{"formula": "CoB", "sg": "Pnma", "experiment": "volume = 7.86 Å³/atom (diffraction)", "xc": "PBEsol, at 300 K with vibrations", "PBEsol volume at 300 K including vibrational effects [Å^3/atom]": 7.60}
{"formula": "K8TaMo7O24", "sg": "Pm-3m", "case": "pH: 7", "xc": "a Pourbaix diagram (r²SCAN, with tabulated energies of ions and oxides)", "Pourbaix decomposition energy at pH 7 and 1.23 V [eV/atom]": 0.28, "proportion of atoms other than O and H forming aqueous or gaseous species at 1.23 V and pH 7 [%]": 94, "volume of O-bearing solid corrosion products normalized to the volume of material consumed (pH 7, 1.23 V)": 0.1}